Computed values

TiMo4Cr3N8 [P3m1], at 4 GPa by r2SCAN meta-GGA → volume change -1.103 %
Sc2YN3 [Immm] by DFT (PBE) → bulk modulus K 181 GPa
LiInHf2O6 [Pmm2], pressurized to 3 GPa by HSE06@PBE → calculated energy band gap 3.75 eV
Si3Ge2Sn [P3m1], +0.5% equibiaxial strain in (0001) by PET-MAD-S 1.6 (machine-learned potential) → energy relative to the unstrained structure 0.537 meV atom⁻¹, mean biaxial stress (tension positive) 0.732 GPa
Li5TaO5 [C2/m] by DFT (PBE) → mass per unit volume 4.486 g/cc, mean nearest-neighbour distance 1.974 Å, lattice parameter a 9.820 Å, length of lattice vector b 4.024 Å, unit cell dimension c 5.847 Å, conventional unit-cell parameter β 108.7 degrees
Ru3SiGe4 [P3m1], -2.25% equibiaxial strain in (0001) by DFT (PBEsol) → V/N 17.1 Å^3/atom
double perovskite La2CrFeO6 [R-3], uniaxial strain ε = -1% along [0001] by DFT (PBE) (remark: not the ground state) → ⟨ε⊥⟩ 0.265 %
GaAlNSb [R3m] by revTPSS (remark: doubtful: it includes the strain energy of another functional's geometry) → formation energy -0.29 eV/atom
B20 CoSi [P213], -2% uniaxial strain along [001] by GFN1-xTB (tight binding) → V/N 11.4 Å^3/atom
Al4TeSeP2 [Fmm2], pressurized to 6 GPa by PET-OMat-S (machine-learned potential) → V/N 19.1 Å^3/atom
fluorite-type CoSi2, -3% equibiaxial strain in (001) by WC → calculated energy band gap 0.00 eV
cubic perovskite CaHfO3, pressurized to 4 GPa by DFT (PBE) (remark: doubtful) → orientationally averaged effective hole mass (harmonic average) 1.290 mₑ
ordered Mo0.25W0.75S2 [Imm2] by DFT-LDA → calculated min. direct gap 1.537 eV; vs expt.: Mo0.25W0.75S2 (alloy, P63/mmc): band gap = 2.27 eV (1 layer, 300 K, scanning tunnelling spectroscopy)
AlB5N3P3 [Cm] by PET-OMAD-S+D3(BJ) (machine-learned potential) → bulk modulus K 113 GPa
Ba2AlTaO6 [P4/mmm], -2% biaxial strain in the (100) plane by vdW-DF-C09 → orientationally averaged effective hole mass (harmonic average) 1.335 mₑ
Na6ZnGa2 [C2/m], at the lattice parameters of Na6ZnSn2 by DFT-LDA → density of states N(E) averaged over approximately EF ± 0.2 eV 0.523 states/eV per atom
Cd3AlGaSnO8 [Cm] by HSE06@PBE → calculated energy band gap 2.06 eV
Ga2AlAs3 [Imm2], +4.5% equibiaxial strain in (001) by DFT (PBEsol) → lattice parameter a 4.209 Å, length of lattice vector b 12.61 Å, unit cell dimension c 5.422 Å, mass per unit volume 4.514 g/cc, mean nearest-neighbour distance 2.498 Å, minimum first-shell distance around Al 2.495 Å
MgAl3 [Cmmm], +1.5% equibiaxial strain in (001) by MEAM (force field) → energy relative to the unstrained structure 2.424 meV atom⁻¹, mean biaxial stress (tension positive) 1.417 GPa
La2YCr3O9 [P6_3cm] by PBE+U → highest spin magnetic moment among all atomic sites 2.940 Bohr magnetons
MgS [P6_3mc] by PET-MAD-S 1.6 (machine-learned potential) → V/N 22.7 Å^3/atom; vs expt.: MgS (Fm-3m): volume = 17.61 Å³/atom (diffraction)
Ti3VC2N2 [R-3m], uniaxial strain ε = +1.6% along [0001] by r2SCAN meta-GGA → density of states N(E) averaged over approximately EF ± 0.2 eV 0.395 states/eV per atom
SiO2 [C2/c], -1.6% equibiaxial strain in (010) by MACE-MPA-0 (machine-learned potential) → V/N 15.2 Å^3/atom; vs expt.: unstrained SiO2 (C2/c): volume = 17.22 Å³/atom (diffraction)
GeSc2S4 [I-4m2] by B3PW91 → calculated energy band gap 1.67 eV